DFT results

Ca2NdNbO6 in Pc by r2SCAN → mean atomic volume 13 Å³ per atom
orthorhombic MgSiN2 by Boltzmann equation in r²SCAN → coherence fraction κC/(κP + κC) at 300 K from r2SCAN BTE calculations 0.53 %, lattice thermal conductivity anisotropy κ_max/κ_min at 300 K (r2SCAN) 1.13, minimum over directions of the r2SCAN lattice thermal conductivity (LTC) at 300 K 53.65 W/mK, mean relative phonon linewidth at 300 K (r2SCAN) 0.4 %, mean κ_lat at T = 300 K obtained by solving the phonon Boltzmann equation with r2SCAN force constants 58.30 W/mK; vs lab value: thermal conductivity 21.9 W/(m K) (ceramic)
F5 K1 Te1 in #57 by r²SCAN+rVV10 → mean atomic volume 16 Å³ per atom; vs lab value: volume 17.48 Å³/atom (diffraction)
Mo3 N1 P2 Zr3 in #189 by linear response in r²SCAN → electron-phonon coupling constant 0.43
Cu2MgSnTe4 in I-42m by HSE06 → calculated smallest direct band-gap energy Eg,dir 0.93 eV
monoclinic GeAs by r²SCAN+rVV10 → calculated bandgap energy 0.7 eV; vs lab value: band gap 0.8 eV (monoclinic layered, single crystal, 77 K, scanning tunnelling spectroscopy)
Hf2Sn in P63/mmc by r2SCAN → transport spin polarization (negative if minority spins dominate) 0.00 %, minimum plasma frequency over all directions 2.05 eV, ħω_p (largest principal component) 3.32 eV, bulk resistivity times mean free path, ρ0λ 37.1 10⁻¹⁶ Ω m², ρλ along the best axis 23.4 10⁻¹⁶ Ω m², resistivity scaling figure of merit ρ0 × λ (worst axis) 52.4 10⁻¹⁶ Ω m²
Cu6 Nb1 S8 Ta1 in #115, (1 1 1)-oriented surface by r2SCAN → surface energy per unit area 0.7 J m-2